Compound, Space group, Case, measured, Theory, Remark, Result
indium selenide bromide, Pmn21, -, -, "r2SCAN+rVV10, averaged at 300 K", -, average hole effective mass 1.77 m₀
Br5 I2 La1 Ra2, P21/m, -, -, r2SCAN+rVV10, -, static k value 11.5
In4 Pd3 Pt1, Im-3m, -, -, r²SCAN, -, flat-surface absorptance averaged over the solar spectrum 30 %; plasmonic quality factor −ε1/ε2 at 800 nm 2.87; R at 800 nm 85 %; daylight transmittance at a film thickness of 10 nm 42 %; reflectivity difference ΔR between polarisations at λ = 800 nm 0 points; second-highest principal plasma energy divided by the highest 1
strontium fluoroiodide, P63/mmc, -, -, r²SCAN, -, E_f -3.07 eV/atom
As2 Re1 Rh1 Te2, P-1, -, -, r2SCAN+rVV10, -, average volume per atom 20.2 Å3/atom
C1 Cu1 Li1 O3, Cmcm, -, -, "an independent-particle absorption spectrum (r2SCAN+rVV10, shifted to HSE06's gap)", -, birefringence at 589 nm 0.264; 589 nm refractive index 1.94; calculated blueshift of the optical absorption onset from the electronic band gap 1.02 eV
Mg2 N2 Sr1, P-3m1, -, -, DD-r2SCANH with spin-orbit coupling, -, calculated band gap 3.60 eV
O3 Pd1 Sr2, Immm, -, -, HSE06, -, calculated band gap 2.04 eV
C1 Sn1 Th3, Pm-3m, -, -, r²SCAN, -, density 10.51 g/cm3; energy relative to competing phases 72 meV atom⁻¹; cohesive energy (E_coh) 6.19 eV/atom; N(EF) 0.81 per eV per atom
LuGaSeS, R3m, -, -, HSE06, -, calculated minimum direct energy gap 2.62 eV
Mo1 Se4 W1, Pmma, -, -, r²SCAN, -, magnetic moment per atom 0.00 μ_B/atom
KCuZrSe3, Cmcm, -, "band gap = 0.9 eV (powder, diffuse reflectance)", HSE06, -, calculated band gap 0.98 eV
CsAg(OH)2, C2, -, -, HSE06, -, calculated band gap 3.91 eV
La4 Lu1, I4/m, -, -, r²SCAN, -, calculated band gap 0.00 eV
N2 S1 Sc3, P63/mmc, -, -, r²SCAN, -, average volume per atom 13.3 Å3/atom
Bi4 K5, C2/m, -, -, r2SCAN+rVV10, -, lowest of the three principal plasma energies 0.52 eV; flat-surface absorptance averaged over the solar spectrum 72 %; plasmonic quality factor −ε1/ε2 at 555 nm 0.00; R at 555 nm 27 %; daylight transmittance at a film thickness of 10 nm 51 %; reflectivity difference ΔR between polarisations at λ = 555 nm 28 points
Bi1 O6 Sb1 Sr2, R-3, -, -, r²SCAN, -, average electron effective mass 0.49 m₀
MgIn2, I4/mmm, -, -, PBEsol, -, ω_log 7.6 meV; intrinsic London penetration depth 28 nm; superconducting coherence length in the clean limit 540 nm; Fermi-surface variation of the superconducting energy gap Δ 29 %; λ⟨ω²⟩ 81 meV²
Cs2Bi2O5, P4/mmm, -, -, "r2SCAN, for the best-conducting or the mean polarisation", -, threshold energy for interband transitions to give ε″ = 1 (most conductive or averaged polarisation) 1.20 eV; lowest plasmon energy for the most conductive or the average polarisation 2.00 eV
Be1 Ca2 Ge2 O7, P-421m, -, -, PBEsol, -, calculated minimum direct energy gap 3.85 eV
Na1 Tl2 Tm1, P4/mmm, -, -, r²SCAN, 4f levels left out, calculated band gap 0.00 eV
C2 K2 Pt1, P-3m1, -, -, r²SCAN, -, Fröhlich αe 1.35; electron Fröhlich polaron binding energy E_pol 24.2 meV; Fröhlich αh 2.95; Eb of the large hole polaron 58.1 meV; average LO phonon energy 17 meV; high-frequency dielectric constant ε∞ used in the polaron model 6.89
SnI3F, R3m, -, -, r2SCAN+rVV10, -, density 4.57 g/cm3; cohesive energy (E_coh) 2.69 eV/atom
ilmenite-type zinc metastannate, -, -, -, "r2SCAN, averaged at 300 K", -, average hole effective mass 3.45 m₀
potassium tetrafluoroindate, Cmc21, -, -, r²SCAN, -, E_f -2.92 eV/atom
Cl1 F2 K1, R-3m, -, -, HSE06, -, optical permittivity ε_opt 2.26; minimum optical phonon frequency at q = 0 62 1/cm; highest zone-centre phonon wavenumber with the longitudinal-optical (LO) correction 635 1/cm
NaTaNbSe4, P3m1, -, -, r²SCAN, -, transport spin polarisation Pt (negative for minority spin) 0.0 %; lowest plasma frequency ωp along any direction 1.17 eV; max. eigenvalue of the ωp tensor 2.72 eV; ρλ figure of merit 28.4 10⁻¹⁶ Ω m²; ρλ along the best axis 21.4 10⁻¹⁶ Ω m²; resistivity times electron mean free path along the axis where the product is largest 83.9 10⁻¹⁶ Ω m²
In1 Pd1, P6/mmm, -, "In1 Pd1 (Pm-3m): formation enthalpy = -122.8 kJ/mol (powder, 320 K, liquid-tin solution calorimetry)", r2SCAN+rVV10, -, E_f -0.54 eV/atom
F4 Na1 Rh1, Cmmm, -, -, r2SCAN+rVV10, -, E_f -2.22 eV/atom
Cl3 Cs3 I6 Sb2, P3m1, -, -, r2SCAN+rVV10, -, magnetic moment per atom 0.00 μ_B/atom
N2 Sr2 Zn1, I4/mmm, "temperature: 300, bands: hse06, carriers: holes, doping: 19", -, strained cells' stresses (r2SCAN+rVV10), -, longitudinal modulus used as AMSET input 127 GPa
rhombohedral germanium selenide, R3m, -, "GeSe (orthorhombic, Pnma): density = 5.6 g/cm³ (298 K)", optB86b-vdW, -, density 5.48 g/cm3; energy relative to competing phases -93 meV atom⁻¹